First-principles data

Compound	Space group	System	experiment	Theory	Remark	Result
MgZnSn2P3Sb	P1	-	-	SevenNet-0 (machine-learned potential)	-	formation energy from the elements -0.2 eV atom⁻¹
monoclinic AgCu3O2	P2, No. 3	-	-	PBEsol+D3	doubtful: the gap is so narrow that the bands may be inverted	hole effective mass mh* harmonically averaged over directions 0.394 m0
orthorhombic Nb3W3Mo3MnFe2	Imm2, No. 44	-	-	r2SCAN meta-GGA	doubtful	mass per unit volume 11.71 g cm⁻³; mean nearest-neighbour distance 2.692 Å; a-axis lattice constant 4.414 Å; length of lattice vector b 13.23 Å; cell length c 6.237 Å; average distance from Mn to its 8 nearest neighbors 2.691 Å
chalcopyrite CuAlS2	I-42d, No. 122	+1% strain applied along the [001] axis	unstrained CuAlS2 (I-42d): highest zone-centre phonon 446 cm⁻¹ (single crystal, 300 K, Raman scattering)	DFT (PBEsol)	without LO-TO splitting	highest Γ-point phonon frequency 437 cm^-1
tetragonal VPd2Zn	P4/mmm, No. 123	-	-	HSE06 hybrid DFT	-	B0 180 GPa
zinc-blende InSb	-	-2% strain applied along the [110] axis	unstrained InSb (F-43m): volume 33.85 Å³/atom (diffraction)	HSE06 hybrid DFT	doubtful: the k-mesh, or the interpolation on it, may be too coarse	V/N 35 Å³ per atom
tetragonal Ba2Sr2Bi2O	I4/mmm, No. 139	-	-	PBEsol+D3	-	formation energy from the elements -1.6 eV atom⁻¹
orthorhombic CoNi3Si8	Cmmm, No. 65	-	-	HSE06 hybrid DFT	-	computed bandgap 0.0 eV
orthorhombic AuCa	Cmcm, No. 63	-	-	BEEF-vdW	doubtful: it relaxed to a cell whose proportions differ from the given one's by over 8%	density of states within about 0.2 eV of the Fermi energy 0.525 states/eV per atom; average electron speed at the Fermi level 5.330 10⁵ m/s
orthorhombic VFeRhPt	Pmmm, No. 47	+1% strain along the [001] axis, no transverse cell relaxation	-	PET-OMat-S (machine-learned potential)	-	lowest ω_opt(Γ) (< 0 if imaginary) 95.57 cm^-1
orthorhombic In2BiSbO8	Immm, No. 71	-	-	HSE06 hybrid DFT	-	computed bandgap 1.4 eV
rhombohedral CrB2	R-3m, No. 166	-	-	r2SCAN meta-GGA	-	lowest ω_opt(Γ) (< 0 if imaginary) 277.0 cm^-1
Sr2AuAs	R-3m	-	-	rMS-RPBEl	-	hole effective mass mh* harmonically averaged over directions 0.611 m0
monoclinic Co2NiSi3P6	C2, No. 5	(010) in-plane biaxial strain of -1.2%	-	HSE06 hybrid DFT	-	V/N 16 Å³ per atom
Mg4Au4GaHg3	P-43m	-	-	HSE06 hybrid DFT	doubtful	density of states within about 0.4 eV of the Fermi energy 0.385 states/eV per atom
cubic BaSrAgBi	F-43m, No. 216	(111) in-plane biaxial strain of +4.5%	-	HISS	-	computed bandgap 0.2 eV